Simulation summary

[CHGNet 0.3.0 (machine-learned potential)] HfTi2VO8 in Pmmm, -3% uniaxial strain along [001], other dimensions held: strain energy per atom = 13.28 meV/atom, uniaxial stress σ (positive in tension) = -13.03 GPa
[GGA-PBE] tetragonal CsMn₂P₂ in I4/mmm, No. 139, under biaxial strain of -2.25% in the (110) plane, other dimensions fixed: mean distance to the closest neighbouring atom = 2.519 Å, minimum first-shell distance around Mn = 2.263 Å, maximum first-shell Mn–neighbour separation r_max = 2.263 Å
[GGA-PBEsol] CoPt2NiSi4 in Pm, -3% biaxial strain in the (010) plane: strain energy per atom = 16.43 meV/atom, average of the two in-plane principal stresses (tension taken as positive) = -7.042 GPa
[GGA-PBE] pyrite-type TiO2 in Pa-3 (remark: without LO-TO splitting): highest-frequency Γ mode without LO–TO splitting = 651 cm⁻¹; vs expt.: TiO2 (rutile, P42/mnm): highest zone-centre phonon = 826 cm⁻¹ (Raman-active B2g mode)
[GGA-PBEsol] monoclinic Co₄B₃ in C2/c, No. 15, at p = 10 GPa: spin polarisation near the Fermi level = -14.67 %, maximum local spin moment = 0.183 μ_B
[GGA-PBEsol] monoclinic MgZn₃O₄ in Cm, No. 8, under biaxial strain of +2.4% in the (100) plane, other dimensions fixed: calculated bandgap energy = 1.18 eV; vs expt.: MgZn3O4 (alloy, P63mc): band gap = 3.83 eV (film, optical absorption)
[GW (G₀W₀@PBE)] In3GaN4 in Cm: calculated bandgap energy = 0.63 eV
[GGA-PBE] hexagonal Sn (tin) in P6₃/mmc, No. 194, biaxially strained by +1.6% in the (112̄0) plane: density of states within about 0.2 eV of the Fermi energy = 0.050 states/eV per atom
[GGA-PBEsol] ScNbCo2Bi2 in R3m, on the lattice of ScNbCo2Sb2: calculated direct gap E_g,dir = 1.166 eV
[PBE+D3(BJ)] hexagonal TaMoSe₄ in P6̄m2, No. 187, +2.4% strain along the [11̄00] axis, no transverse cell relaxation: mean distance to the closest neighbouring atom = 2.564 Å, minimum first-shell distance around Se = 2.545 Å, maximum first-shell Se–neighbour separation r_max = 2.599 Å
[MACE-MPA-0 (machine-learned potential)] orthorhombic Ti₂CSi in Pmm2, No. 25: formation energy from the elements = -0.32 eV atom⁻¹
[SevenNet-l3i5 (machine-learned potential)] cubic LuN (lutetium nitride) in Fm3̄m, No. 225: isotropic shear modulus μ (Hill approximation) = 126.8 GPa, modulus of elasticity (Hill average) = 307.5 GPa, elastic stiffness constant C11 = 344.8 GPa, elastic stiffness constant C12 = 95.00 GPa, elastic stiffness constant C44 = 128.1 GPa, Hill-averaged Poisson ratio = 0.212